First-principles data

Ir2 Pt2 Rh3 (space group C2/m, monoclinic) | BEEF-vdW | N(E) within ~0.4 eV of EF: 1.477 states/eV per atom
Hf1 Mg3 Mn2 N6 (space group C2/m, monoclinic) | DFT (PBEsol) (remark: not the ground state) | total magnetic moment per atom: 0.5 μB per atom
I5 Na4 Rb1 (space group C2/m, monoclinic), (010) surface plane, film 9.3 angstroms in thickness | DFT-LDA | E_vac − E_VBM: 5.6 eV
Bi2 Ge1 Te4 (space group R-3m, rhombohedral), substitutional Rh impurity at the Ge site, 1/4 substitution | rev-vdW-DF2 | ΔE_sub: 0.8 eV
Al2 Ti1 (space group Pmmn, orthorhombic), neutral missing Ti atom, 24-atom cell, Al-rich growth conditions | MACE-MPA-0 (machine-learned potential) | formation enthalpy: 1.5 eV
Cu2 Ni3 Y1 (space group P6/mmm, hexagonal), substitutional Au impurity at the Cu site, 1/12 substitution | PET-OMat-S (machine-learned potential) | ΔE_sub: -0.1 eV
Pb3 S1 Se1 Te1 (space group P3m1, trigonal), neutral missing Te atom (site 2 of 2), 36-site supercell | DFT (PBEsol) (remark: doubtful: this method may have relaxed the cell to another structure than the given one) | theoretical HOMO-LUMO gap: 0.088 eV
hexagonal CdTe | DFT (PBEsol) | average volume per atom: 34 A^3/atom; vs observed: CdTe (F-43m): volume 34.01 Å³/atom (diffraction)
B12 Tb1 (space group Fm-3m, cubic) | PBEsol+SOC | theoretical E_gap: 0.0 eV; vs observed: band gap 0 eV (UB12 type, metallic, no gap)
Pt1 Se6 Sn2 (space group C2/m, monoclinic), substitutional Bi impurity at the Se site (next to 1 Pt and 2 Sn), 1/18 substitution | rVV10 (remark: doubtful: it relaxed to a cell whose proportions differ from the given one's by over 8%) | N(E) within ~0.4 eV of EF: 0.308 states/eV per atom
Ge7Si5C2 (space group R3m) | hybrid DFT (HSE06) | N(E) within ~0.4 eV of EF: 0.043 states/eV per atom
Sb2 Si1 Te4 (space group R-3m, rhombohedral), 2D slab, 1-layer slab | r2SCAN+rVV10 | theoretical E_gap: 0.6 eV
Ba2InO3Br (space group P4/nmm), (100) surface, 10.6 Å film | DFT-LDA | conduction band minimum below the vacuum level: 3.6 eV
Fe4 Ni5 Pd4, slab cut parallel to the (100) plane, ~9 Å thick, indexed on the ordered crystal's axes | DFT (r2SCAN) | total magnetic moment per atom: 1.4 μB per atom
In3 Pb1 Ru2 (space group Fmmm, orthorhombic) | DFT (PBEsol) | average volume per atom: 21 A^3/atom
Se2 Zr1 (space group P4/nmm, tetragonal), substitutional Sb impurity at the Se site (8-fold site), 1/16 substitution | DFT (r2SCAN) | ΔE_sub: 2.3 eV
C3 N1 S3 Sc8 (space group R-3m, rhombohedral), substitutional Y impurity at the Sc site (6-fold site), 1/16 substitution | hybrid DFT (HSE06) | ΔE_sub: 0.6 eV
Cs1 I3 Mg1 (space group P63/mmc, hexagonal) | r2SCAN+D4 | theoretical E_gap: 3.8 eV; vs observed: band gap 4.8 eV (CsNiCl3 type, approximate value)
Co1 Hf1 Rh1 Sc1 (space group F-43m, cubic) | hybrid DFT (HSE06) | theoretical E_gap: 0.0 eV
Pd3 Se2 (space group R32, rhombohedral), (0001) surface plane, film 7.8 angstroms in thickness | optB88-vdW | N(E) within ~0.2 eV of EF: 0.960 states/eV per atom
Nb2 Pt2 S1 Se3 Te4, 2D slab | WC (remark: doubtful: it includes the strain energy of another functional's geometry) | mixing energy relative to isostructural NbPtSe2Te2 and NbPtS2Te2 sheets: 1.445 meV per atom
Hf2 S4 Se2 Ti1 (space group P-3m1, trigonal) | mBEEF | theoretical largest Eg near the Fermi energy: 0.325 eV | theoretical HOMO-LUMO gap: 0.325 eV
Hg1 La4 Mg2 Sn1 (space group Pmmm, orthorhombic) | hybrid DFT (HSE06) | N(E) within ~0.4 eV of EF: 0.710 states/eV per atom | Hill shear modulus: 24.32 GPa | modulus of elasticity (Hill average): 61.53 GPa | VRH Poisson's ratio: 0.265 | longitudinal wave velocity of the polycrystalline aggregate: 3.493 km s⁻¹ | polycrystalline shear wave velocity: 1.975 km s⁻¹
As1 Rh1 S1 (space group Pmn21, orthorhombic) | MACE-MPA-0 (machine-learned potential) | E_form: -0.6 eV per atom